compound; symmetry; case; theory; calculated minimum direct energy gap [eV]; experiment
Ga2AlP2Sb; I-4m2, no. 119; -; r²SCAN0; 2.080; -
AgLu2AsSe2; I-4m2, no. 119; -; LC-ωPBE; 7.179; -
In2Al2P3Sb; R3m; -; r²SCANh; 1.361; -
ZnAlAsSe; R3m; -; r2SCAN; 2.003; -
PbHfO3; Ima2; -; GW (G0W0@r²SCAN); 3.021; PbHfO3 (perovskite, Pbam): band gap 3.4 eV (optical measurement)
Na3LiSr2O4; Cm, no. 8; -1% biaxial strain in the (100) plane; r2SCAN; 3.520; -
Ti2Pd2GeSi; R3m; -; HSEsol; 1.646; -
RbAgTe; P-6m2; on the lattice of CsAgTe; HSE06; 1.141; -
RbO2Cl; Cmcm; -1% biaxial strain in the (001) plane; r²SCAN+D4; 3.444; -
Li2GeMoN4; I-4, no. 82; -; TASK; 2.433; -
BeZn3S4; R3m; -; HSE06; 3.832; -
NaSbTe2; R-3m, no. 166; -; r²SCANh; 1.649; NaSbTe2 (alloy, Fm-3m): band gap 0.47 eV